Calculated properties

At the revTPSS level, Pd3Cd3Sb2 (Pm) shows a total density of states (TDOS) at E_F of 0.390 states/eV per atom.

According to PBE, Au3CuSn4 (P-3m1, trigonal) (biaxially strained by -2% in the (0001) plane) has a total density of states (TDOS) at E_F of 0.355 states/eV per atom, a strain energy of 8.555 meV/atom and a ⟨σ_∥⟩ (tension positive) of -2.856 GPa.

According to WC, InPdLi2 (F-43m, cubic) has a total density of states (TDOS) at E_F of 0.383 states/eV per atom and a mean magnitude of the group velocity on the Fermi surface of 8.665 10⁵ m/s.

At the r2SCAN level, CoSb6Te2 (P-62m, hexagonal) shows a total density of states (TDOS) at E_F of 0.579 states/eV per atom.

At the LDA level, Ni (Fm-3m, cubic) shows a total density of states (TDOS) at E_F of 1.642 states/eV per atom, a mean magnitude of the group velocity on the Fermi surface of 2.959 10⁵ m/s, a spin polarisation near the Fermi level of -80.29 % and a largest local spin magnetic moment μ_spin of 0.638 μ_B. When it is measured, the ordered moment is 0.6 μB (fcc, for Ni, 0 K, neutron diffraction).

At the r²SCAN+rVV10 level, Mg2LiSc3In2 (P-4m2) shows a total density of states (TDOS) at E_F of 0.701 states/eV per atom.

At the SCAN level, Bi (Im-3m) (at 0.5 GPa) shows a total density of states (TDOS) at E_F of 0.619 states/eV per atom and a mean magnitude of the group velocity on the Fermi surface of 14.12 10⁵ m/s.

At the LDA level, InMoTa2 (Fm-3m, cubic) shows a total density of states (TDOS) at E_F of 1.508 states/eV per atom and a mean magnitude of the group velocity on the Fermi surface of 2.352 10⁵ m/s.

According to LAK, Sn (Fm-3m, cubic) has a total density of states (TDOS) at E_F of 0.523 states/eV per atom.

At the PBE level, a nanosheet of TlP shows a total density of states (TDOS) at E_F of 0.452 states/eV per atom.

At the WC level, Co (Fm-3m) shows a total density of states (TDOS) at E_F of 1.239 states/eV per atom, a mean magnitude of the group velocity on the Fermi surface of 3.688 10⁵ m/s, a spin polarisation near the Fermi level of -74.55 % and a largest local spin magnetic moment μ_spin of 1.714 μ_B. In experiments on Co (cubic close-packed (fcc), nanocrystalline, Fm-3m), the ordered moment is 1.8 μB (film, 21.6 nm, for Co, 300 K, SQUID magnetometry).

According to r2SCAN, TaGeSi (I4mm, tetragonal) has a total density of states (TDOS) at E_F of 0.255 states/eV per atom and a mean magnitude of the group velocity on the Fermi surface of 8.523 10⁵ m/s.

According to PBE, MoGeC2 (P6_3mc, hexagonal) (at 6 GPa) has a total density of states (TDOS) at E_F of 0.216 states/eV per atom.

At the AM05 level, Ag5As (R32, rhombohedral) (biaxially strained by +1.6% in the (0001) plane) shows a total density of states (TDOS) at E_F of 0.207 states/eV per atom.

According to rVV10, Ge2Ga2Te5 (P-3m1, trigonal) (at 2 GPa) has a total density of states (TDOS) at E_F of 0.395 states/eV per atom.

At the RPBE level, Sn3C (P3m1, trigonal) shows a total density of states (TDOS) at E_F of 0.546 states/eV per atom.

According to LDA, ordered Si0.5Ge0.5 (P6_3/mmc, hexagonal) (at 4 GPa) has a total density of states (TDOS) at E_F of 0.356 states/eV per atom and an enthalpy difference with respect to the zincblende (ZB) structure of 195.4 meV/atom.

At the optB88-vdW level, In (Pm-3m) shows a total density of states (TDOS) at E_F of 0.598 states/eV per atom, a c11 of 71.31 GPa, a c12 of 11.13 GPa and a c44 of -5.11 GPa.

According to r2SCAN, Ni6BSi2 (P-62m, hexagonal) has a total density of states (TDOS) at E_F of 0.408 states/eV per atom.

According to AM05+SOC, WTa (Cmmm, orthorhombic) has a total density of states (TDOS) at E_F of 0.773 states/eV per atom and a mean magnitude of the group velocity on the Fermi surface of 6.093 10⁵ m/s.

According to PBE, AuSi4 (Ccce, orthorhombic) (at 5 GPa) has a total density of states (TDOS) at E_F of 0.389 states/eV per atom.

At the PBEsol level, Co2Cu2InAl (P-6m2) shows a total density of states (TDOS) at E_F of 0.600 states/eV per atom, a spin polarisation near the Fermi level of -27.06 % and a largest local spin magnetic moment μ_spin of 1.053 μ_B.

According to PBEsol, InTlNP (R3m, rhombohedral) has a total density of states (TDOS) at E_F of 0.194 states/eV per atom.

At the LDA level, LaCo2As2 (I4/mmm) shows a total density of states (TDOS) at E_F of 0.593 states/eV per atom, a spin polarisation near the Fermi level of -4.15 % and a largest local spin magnetic moment μ_spin of 0.723 μ_B.

According to PBEsol, NbTi (Cmmm, orthorhombic) has a total density of states (TDOS) at E_F of 1.665 states/eV per atom and a mean magnitude of the group velocity on the Fermi surface of 3.635 10⁵ m/s.

At the PBEsol level, AlWTa (P-6m2, hexagonal) shows a total density of states (TDOS) at E_F of 0.623 states/eV per atom and a mean magnitude of the group velocity on the Fermi surface of 4.895 10⁵ m/s.

According to PBE, CoMnF4 (Cmmm, orthorhombic) has a total density of states (TDOS) at E_F of 1.295 states/eV per atom, a spin polarisation near the Fermi level of 100 % and a largest local spin magnetic moment μ_spin of 4.318 μ_B.

At the LAK level, AgHgPd2 (C2/m, monoclinic) shows a total density of states (TDOS) at E_F of 0.455 states/eV per atom and a mean magnitude of the group velocity on the Fermi surface of 5.931 10⁵ m/s.

At the PBEsol level, TiP-type MoC (in the unit cell of MoN) (remark: doubtful) shows a total density of states (TDOS) at E_F of 0.329 states/eV per atom.

According to PBEsol, PtGe (F-43m, cubic) (at 4 GPa) has a total density of states (TDOS) at E_F of 0.414 states/eV per atom and a mean magnitude of the group velocity on the Fermi surface of 9.649 10⁵ m/s.

According to r2SCAN, ScAs (Fm-3m) (on the lattice of ScP) has a total density of states (TDOS) at E_F of 0.114 states/eV per atom, a shear modulus (VRH average) of 72.69 GPa, a modulus of elasticity (Hill average) of 183.2 GPa, a c11 of 292.6 GPa, a c12 of 44.62 GPa and a c44 of 50.06 GPa.

At the r²SCAN+rVV10 level, AsVSe4 (P-6m2) (remark: doubtful) shows a total density of states (TDOS) at E_F of 0.213 states/eV per atom.